When bulk AgF (Fm-3m) is measured, the band gap is 2.8 eV (4.8 K). At the rev-vdW-DF2 level, rocksalt AgF (001) (space group Fm-3m) (7.3-Å-thick slab) shows a calculated band gap of 0.00 eV.